Computed values

| compound | symmetry | case | functional | calculated band-gap energy [eV] | lab value |
|---|---|---|---|---|---|
| tetragonal ScFe4P2 | P42/mnm | - | r²SCAN | 0.00 | - |
| orthorhombic CaTiO3 | Pnma | - | an optimally tuned hybrid | 4.24 | band gap 3.56 eV (perovskite) |
| monoclinic Tl2HfSe3 | P21/m | - | G0W0 with spin-orbit coupling | 1.24 | - |
| triclinic Y6Bi17CrO36 | P1 | - | HSE06 | 3.29 | - |
| tetragonal MgZn3Te4 | I-42m | - | HSE06 | 2.46 | MgZn3Te4 (alloy, F-43m): band gap 2.4 eV (UV-vis-NIR transmittance) |
| rhombohedral K3Tl3SnO8 | R-3m | - | HSEsol | 2.41 | - |
| tetragonal ZnBeTe2 | I-42d | - | HSE06 | 2.77 | - |
| monoclinic CdZn2O3 | Cc | - | r²SCAN | 0.57 | - |
| cubic ScRu2Sb | Fm-3m | - | r2SCAN+rVV10 | 0.00 | - |
| rhombohedral MgZrO3 | R-3 | - | r²SCAN | 5.08 | - |
| orthorhombic Cu2GeS3 | Imm2 | - | HSE06 | 0.65 | Cu2GeS3 (Cc): band gap 1.65 eV (powder, 295 K, quantum-efficiency edge) |
| tetragonal GaTi15O32 | P-4m2 | - | r2SCANh | 0.35 | - |
| monoclinic Ga3SiCN3 | Pm | - | HSE06 | 3.87 | - |
| Nb2CP MAX phase | - | - | r²SCAN | 0.00 | - |
| BaCa2Ti2O7 | I4/mmm | - | r²SCAN | 2.16 | - |
| monoclinic CuGaOSe | P21/c | - | DD-r2SCANH with spin-orbit coupling | 1.52 | - |
| monoclinic LuBiO4 | P2/c | - | HSE06 | 2.02 | - |
| Cs2AgAl3F12 | R-3m | - | HSE06 | 5.83 | - |
| rhombohedral NaAc3Pt8 | R3m | - | r²SCAN | 0.00 | - |
| rhombohedral NaGaO2 | R-3m | - | r²SCAN | 4.04 | - |
| monoclinic Ag2Al2Te3Se | C2 | - | G0W0 with spin-orbit coupling | 2.17 | - |
| cubic K2Pb2O3 | I213 | - | HSE06 | 2.25 | - |
| tetragonal Sr2CaZr3O9 | P4/mmm | - | HSE06 | 4.88 | - |
| orthorhombic K3TaTe4 | Pnma | - | HSE06 | 2.07 | - |
| tetragonal Ba7PbW8O32 | I-4 | - | B3LYP | 6.07 | - |
| monoclinic PbBiVO5 | C2/m | - | HSE06 | 3.70 | - |
| MgCd3O4 | P-43m | start: r²SCAN | GW (G0W0@r2SCAN) | 1.96 | - |
| rhombohedral Sr6ZnHf(BO3)6 | R-3 | - | r²SCAN | 5.30 | - |
| tetragonal BaY2PtO5 | P4/mbm | - | HSE06 | 4.06 | - |
| jeppeite (K2Ti6O13) | - | - | HSEsol | 4.59 | band gap 3.5 eV (powder) |
| monoclinic RbHf5Te8 | C2/m | - | r²SCAN | 0.00 | - |
| rhombohedral C6H9AsO6 | R3c | - | HSE06 | 6.31 | - |